DFT results

Ge2SeTe in R-3m / PBEsol / density 6.202 g/cm³ / mean distance to the nearest neighbour 2.836 Å / lattice constant a 4.059 Å / lattice constant c 19.81 Å / mean distance from the Ge site to its 6 nearest neighbours 2.868 Å
cubic perovskite PbKCl3 / optB88-vdW / formation energy -1.69 eV/atom
ordered W0.5Mo0.5S2, nanosheet, uniaxial strain of +2% in the sheet plane, transverse to the shortest primitive vector, no Poisson relaxation / GFN1-xTB (tight binding) / electron effective mass 0.47 m_e
ScCsRb2F6 in No. 87, +1.2% isotropic strain within the (110) plane / r2SCAN / volume 20.7 Å³/atom
GaAlHgSe4 in No. 82 / PET-MAD-S 1.6 (machine-learned potential) / formation energy -0.72 eV/atom
WZr3HfC5 in No. 160, -3% [11-20] uniaxial strain / PET-OMAD-S (machine-learned potential) / volume 11.8 Å³/atom
open-framework silicon (Si24) in No. 63, -3% isotropic strain within the (100) plane / PBEsol / volume 20.7 Å³/atom [observed: unstrained Si (Fd-3m): volume = 20.02 Å³/atom (298 K, diffraction)]
ordered ZnS0.75Se0.25 in No. 156, +0.5% isotropic strain within the (0001) plane / Stillinger-Weber (force field) / volume 20.7 Å³/atom
CuAu-ordered CuInTe2 in P-4m2 / PBE / bulk modulus 43 GPa [observed: CuInTe2 (I-42d): bulk modulus = 45.4 GPa]
Ni5MnNbTa in No. 11 / PBE / magnetic moment 0.33 μB/atom
Pt5Sr in No. 191 / PET-OMAD-S (machine-learned potential) / volume 18.3 Å³/atom [observed: volume = 18.35 Å³/atom (diffraction)]
W3V in No. 65, +0.8% isotropic strain within the (010) plane / r²SCAN+SOC / volume 15.4 Å³/atom
WTaS2Se2 in No. 156, +0.5% isotropic strain within the (0001) plane / PBE+D3(BJ) / lattice constant a 3.303 Å / lattice constant c 24.73 Å / density 8.338 g/cm³ / mean distance to the nearest neighbour 2.494 Å / shortest distance from S to its first shell of neighbours 2.429 Å / longest distance from S to its first shell of neighbours 2.451 Å
2H-SiC in P63mc, +2.4% biaxial strain in the (10-10) plane / PBEsol / electron effective mass 0.36 m_e [observed: unstrained SiC (alpha, wurtzite, P63mc): electron mass = 0.6 m_e (300 K)]
LuSbAs in No. 5, -3% [010] uniaxial strain / RPBE / density of states within about 0.4 eV of the Fermi level 0.241 states/eV per atom
ordered InSe0.75S0.25 in No. 221, uniaxially strained by +3% along [111], zero transverse strain / PBEsol / mean distance to the nearest neighbour 2.911 Å / shortest distance from S to its first shell of neighbours 2.911 Å / longest distance from S to its first shell of neighbours 2.911 Å